Computed values

compound; space group; functional; remark; ΔHf [eV per atom]; experimental value
monoclinic Ba₃O₆Pd₂Ra; No. 5; r²SCAN+rVV10; -; -2.22; -
hexagonal Al₆Ge₂Ru; No. 189; PET-OMat-S (machine-learned potential); -; -0.17; -
tetragonal As₂Cd; No. 98; RPA@r²SCAN; -; -0.11; formation enthalpy = -23.4 kJ/mol (emf of a molten-salt cell)
tetragonal AgCu₂Ni; No. 99; optB86b-vdW; -; 0.10; -
La2AgCu; Fm-3m; GGA-PBEsol; -; -0.13; -
TaPdSi; P-62m; vdW-DF3-opt2; doubtful: it includes the strain energy of another functional's geometry; -0.52; -
tetragonal CCaGe; No. 129; GGA-PBEsol; -; 0.15; -
orthorhombic Ba₂CdSb₂; No. 36; HSE06; -; -1.04; -
orthorhombic Cu₂GeS₂Se; No. 44; HSE06; -; -0.42; -
monoclinic AsBa₂Br₂SbSr₂; No. 10; optB88-vdW; -; -1.86; -
TlAlPAs; Cc; LDA; -; -0.19; -
rhombohedral Cd₆Te₇Zn; No. 160; PET-OMat-S (machine-learned potential); -; -0.46; -